Computed values

At the PET-OMAD-S (machine-learned potential) level, a sheet of Cd2SSe shows a mean 2D Young's modulus of 61.81 N/m.
According to SevenNet-0 (machine-learned potential), monoclinic Cu2AgPt in C2/m, monoclinic (remark: without LO-TO splitting) has a highest Γ-point phonon frequency of 218 cm⁻¹.
At the PBE+D3 level, AuGaSe2 in P-6m2 shows a density of states within about 0.4 eV of the Fermi energy of 0.619 states/eV per atom.
According to RPBE, rhombohedral MoTi3ZrN5 in R3m, rhombohedral (ε_biax = -2.4% in the (0001) plane) has a density of states within about 0.2 eV of the Fermi energy of 0.365 states/eV per atom.
According to DFT-PBE, ScTlS2 in P63/mmc (-1.2% biaxial strain in the (10-10) plane) has a minimum optical phonon frequency ω_min at the Γ point (imaginary modes negative) of 33.42 cm⁻¹, a direction-averaged optical dielectric constant of 8.750 and a direction-averaged n(0) of 2.958.
At the DFT (LDA) level, trigonal SnTaZrSe6 in P3m1, trigonal (under an applied pressure of 4 GPa) shows a density of states within about 0.2 eV of the Fermi energy of 0.316 states/eV per atom.
According to PET-OMAD-S (machine-learned potential), fluorite-type CoSi2 in Fm-3m (-0.75% biaxial strain in the (001) plane) has a V/N of 12.4 Å^3/atom. When unstrained CoSi2 (Fm-3m) is measured, the volume is 12.87 Å³/atom (diffraction).
At the MACE-MPA-0 (machine-learned potential) level, Mg3Sc3Tl2 in Amm2 shows a G_VRH of 18.43 GPa and an isotropic Young's modulus in the Voigt–Reuss–Hill (VRH) scheme of 48.69 GPa.
At the DFT-r2SCAN level, monoclinic NbTiO4 in P2_1, monoclinic shows a density of states within about 0.4 eV of the Fermi energy of 0.354 states/eV per atom, a spin polarization near the Fermi level of 77.77 % and a maximum spin magnetic moment on a single atom of 0.494 μ_B.
According to DFT-PBE, tetragonal MnCdSe2 in I-42d, tetragonal has a theoretical density of 4.985 g cm⁻³, an average nearest-neighbour interatomic distance of 2.562 angstrom, a cell parameter a of 6.026 angstrom, a cell parameter along the c axis of 11.94 angstrom and an average nearest-neighbor distance at the 4-coordinate Se site of 2.604 angstrom.
According to DFT-PBEsol, orthorhombic SrZrO3 (strontium zirconate) in Imma, orthorhombic (applied [010]–[001] shear of +2.4%) has a computed direct band gap of 3.653 eV.
At the DFT-PBE level, tetragonal Ag2K3Rb3O2 in P-4m2, tetragonal shows a computed band-gap energy of 0.21 eV.